Crystal  Space group  Case  experimental value  Method  Remark  Result
TiInSn  No. 63  -  -  r2SCAN  -  electronic DOS in a window of about ±0.2 eV centered on the Fermi energy 0.538 states/eV per atom
ZrNi$_{2}$Sn  No. 194  -  ZrNi2Sn (Fm-3m): volume 15.45 Å³/atom (diffraction)  LDA  -  cell volume per atom 15 Å3/atom
Ta$_{3}$WCo$_{2}$  No. 42  biaxially strained by +1.5% in the (001) plane, cell otherwise fixed  -  r²SCAN+rVV10  -  electronic DOS in a window of about ±0.2 eV centered on the Fermi energy 0.821 states/eV per atom; energy relative to the unstrained structure 11.33 meV per atom; mean in-plane stress (negative in compression) 7.922 GPa
wurtzite MgTe  No. 186  -3% axial strain in the [11-20] direction  -  PBEsol  -  energy relative to the unstrained structure 3.162 meV per atom; uniaxial stress (tension positive) -1.026 GPa
HgZn3SeTe3  R3m  at 2 GPa  -  evGW0@r²SCAN  -  computed E$_{g}$ 0.9 eV
W$_{5}$Mo$_{4}$  No. 139  biaxially strained by -3% in the (100) plane, cell otherwise fixed  -  PET-OMAD-S (machine-learned potential)  -  energy relative to the unstrained structure 59.91 meV per atom; mean in-plane stress (negative in compression) -22.11 GPa
Ni$_{7}$PdSi$_{4}$  No. 121  -  -  PBEsol  -  electronic DOS in a window of about ±0.4 eV centered on the Fermi energy 0.471 states/eV per atom; Hill-averaged shear modulus G$_{H}$ 56.09 GPa; E$_{VRH}$ 152.9 GPa; elastic tensor component C$_{11}$ 280.4 GPa; elastic tensor component C$_{12}$ 110.4 GPa; elastic tensor component C$_{13}$ 168.3 GPa
ZnIn$_{2}$SiO$_{6}$  No. 146  -  -  PBEsol  -  bulk elastic modulus 138 GPa
PbB$_{2}$HfO$_{6}$  No. 148  -  -  MACE-MPA-0 (machine-learned potential)  without LO-TO splitting  highest Γ-point phonon frequency 1166 cm-1
TiTaN2  Pmmn  on the lattice of TiMoN2  -  r2SCAN  -  ρ(300 K) 26 μΩ·cm
Ba$_{2}$HfTiRh$_{2}$As$_{4}$  No. 21  -  -  mBEEF  -  E$_{f}$ -1.1 eV/atom
SnPt$_{2}$Se$_{6}$  No. 164  (0001) in-plane biaxial strain of +1.5%  -  r²SCAN+D3(BJ)  -  length of lattice vector a 3.813 angstrom; lattice parameter c 16.36 angstrom; mass density 7.923 g/cm³; average distance from each atom to its closest neighbor 2.591 angstrom; smallest first-neighbour distance of selenium 2.529 angstrom; maximum first-shell Se–neighbour separation r$_{max}$ 2.710 angstrom
ZnGeN2  I-42d  -  ZnGeN2 (Pna21): highest zone-centre phonon 785.9 cm⁻¹ (single crystal, polarized micro-Raman)  r2SCAN  without LO-TO splitting  highest Γ-point phonon frequency 766 cm-1
Mg3Hg3Zn2O8  P4mm  -  -  LDA  doubtful: it includes the strain energy of another functional's geometry  E$_{f}$ -1.5 eV/atom
CdGa$_{4}$P$_{4}$Se  No. 160  keeping the CdAl$_{4}$P$_{4}$Se lattice  -  M08-HX  -  computed E$_{g}$ 4.2 eV
VAu  No. 129  -  -  PET-OMat-S (machine-learned potential)  -  lowest optical-branch frequency at the BZ center (negative for an imaginary mode) 68.64 cm-1